Computed values

crystal; symmetry; experiment; theory; result
NaBiSe2; R-3m; -; DFT (PBE); calculated least direct gap 1.27 eV
Rb2TiI4Cl2; I4/mmm, no. 139; -; r2SCAN meta-GGA; calculated least direct gap 1.09 eV
intermetallic CsPtSn; P-43m, no. 215; -; HSE06 hybrid DFT; calculated least direct gap 0.70 eV
perovskite caesium cadmium fluoride; -; density 5.639 g/cm³ (perovskite (cubic), 298 K, X-ray); HSE06 hybrid DFT; "calculated least direct gap 6.58 eV; density 5.49 g/cm³; energy above competing phases -16 meV/atom"
CuFeSe2 (copper iron diselenide); R3m, no. 160; -; HSE06 hybrid DFT; calculated least direct gap 0.51 eV
Lu3ZnGa3Si2O14; P321, no. 150; -; HSE06 hybrid DFT; "calculated least direct gap 4.83 eV; density 6.71 g/cm³; energy above competing phases 120 meV/atom"
CaIF; P4/nmm; -; HSE06 hybrid DFT; calculated least direct gap 5.35 eV
francium thallium scandium chloride Fr2TlScCl6; P21, no. 4; -; HSEsol; "calculated least direct gap 5.13 eV; calculated band gap with spin-orbit coupling 4.94 eV; density 4.35 g/cm³; energy above competing phases 32 meV/atom"
intermetallic Cs2MgSn; P3121, no. 152; -; HSE06 hybrid DFT; calculated least direct gap 0.79 eV
Ba2Sr(PO4)2; R-3m, no. 166; -; HSE06 hybrid DFT; calculated least direct gap 7.28 eV
wolframite-type scandium orthotantalate; -; -; HSE06 hybrid DFT; calculated least direct gap 5.81 eV
vanadium rhenium chloride VReCl6; P-31m, no. 162; -; r2SCAN meta-GGA; calculated least direct gap 0.58 eV
OsI3 (osmium(III) iodide); Pmmn, no. 59; -; HSE06 hybrid DFT; calculated least direct gap 1.17 eV
RbLi3TiS4; I222; -; r2SCANh; "calculated least direct gap 3.40 eV; density 2.32 g/cm³; energy above competing phases 103 meV/atom"
NaAuF2; R-3m; -; HSE06 hybrid DFT; "calculated least direct gap 4.47 eV; density 6.71 g/cm³; energy above competing phases 47 meV/atom"
tetragonal barium tin tetrafluoride; -; -; HSE06 hybrid DFT; calculated least direct gap 4.62 eV
LiMnPO4 (lithium manganese(II) phosphate); Cmcm, no. 63; -; r2SCAN+U; calculated least direct gap 4.49 eV
intermetallic Cs2SrSn4; P63mc, no. 186; -; DFT (PBE); calculated least direct gap 0.74 eV
MnVF6; R-3; -; r2SCAN+U; calculated least direct gap 1.26 eV
ZrTiF6; Fm-3m; -; HSE06 hybrid DFT; "calculated least direct gap 2.19 eV; density 2.98 g/cm³"
potassium copper oxide KCu3O2; P-3m1, no. 164; -; HSE06 hybrid DFT; calculated least direct gap 2.85 eV
ThTe2 (thorium ditelluride); P-3m1, no. 164; -; HSE06 hybrid DFT; calculated least direct gap 2.25 eV
tetragonal double perovskite Sr2CaWO6; -; Sr2CaWO6 (double perovskite, P21/c): band gap 3.51 eV (powder, optical gap quoted from earlier work); HSE06 hybrid DFT; calculated least direct gap 4.59 eV
La2IBr2; C2/m; -; HSEsol; "calculated least direct gap 0.82 eV; density 5.34 g/cm³; energy above competing phases 59 meV/atom"
sodium thallium chloride NaTlCl2; Cmcm, no. 63; -; HSE06 hybrid DFT; calculated least direct gap 4.23 eV
ZnSnN2 (zinc tin nitride); Pmc21, no. 26; -; HSE06 hybrid DFT; calculated least direct gap 1.29 eV
potassium tantalum tin arsenide K3TaSnAs4; P21, no. 4; -; HSE06 hybrid DFT; calculated least direct gap 1.38 eV
Ca2Fe2O5 (dicalcium ferrite); Pmn21, no. 31; -; r2SCAN+U; calculated least direct gap 2.07 eV
K3As2F9; R32, no. 155; -; HSE06 hybrid DFT; calculated least direct gap 6.37 eV
YOBr; Pmmn; -; r2SCAN meta-GGA; calculated least direct gap 5.07 eV
MoSbCl8; P2, no. 3; -; r2SCAN+U+rVV10; calculated least direct gap 0.51 eV
lithium copper manganese selenide LiCuMnSe2; P3m1, no. 156; -; r2SCAN meta-GGA; calculated least direct gap 1.52 eV